Ba4Zr3PbO12 (Im-3m), +1.6% uniaxial strain along [111] | r2SCAN | calculated band gap 2.7 eV
As4In5Sb (I-4m2, No. 119) | r2SCAN | calculated band gap 0.0 eV
CGaSc2 (R3m, No. 160) | HSE06 | calculated band gap 0.0 eV
CdZn3Se3Te (R3m) | DSH | calculated band gap 2.0 eV
AgPd2Sc (P4/mmm, No. 123) | HISS | calculated band gap 0.0 eV
CuPd5Ti2 (I4/mmm, No. 139), -1.2% biaxial strain parallel to (001) | LDA | calculated band gap 0.0 eV
Ag2Rb2SeTe (P-6m2, No. 187), in the unit cell of K2Ag2SeTe | PBEsol | calculated band gap 0.0 eV
BeS (P-3m1, No. 164) | HSE06+D3(BJ) | calculated band gap 4.5 eV; vs observed: BeS (F-43m): band gap 5.5 eV
AlSbF6 (C2/m) | HSE06 | calculated band gap 6.0 eV
GaTi3 (I4/mmm, No. 139) | HISS | calculated band gap 0.0 eV
delafossite AgInO2 (R-3m, No. 166), uniaxial strain ∥ [1-100]: -2.4% | HSE06 | calculated band gap 1.6 eV; vs observed: AgInO2 (R-3m): optical gap 2.1 eV (from a Tauc plot, at an unstated temperature, by diffuse reflectance, on a powder)
PtTe (Cmcm) | HISS+SOC | calculated band gap 0.0 eV; vs observed: PtTe (orthorhombic): band gap 0 eV (a metal, no gap)